Computed values

As measured, C8H8OS2 (P-1) has a volume of 10.56 Å³/atom (123 K, diffraction). With HSE06+D3, we obtain for C8H8OS2 (space group P-1) a cell volume per atom of 10.6 Å³ per atom.